Calculated properties

Within r2SCAN+SOC, HfGe2 (space group Cmcm) (+2% uniaxial strain along [001]) is found to have a mean density of states in a window of roughly ±0.2 eV centred on E$_F$ of 0.250 states/eV per atom.
PbCl4 (space group I-42m) (at 3 GPa) was studied in rVV10, where its volume equals 25.8 Å3/atom. When PbCl4 (C2/c) at ambient pressure is measured, the volume is 30.40 Å³/atom (150 K, diffraction).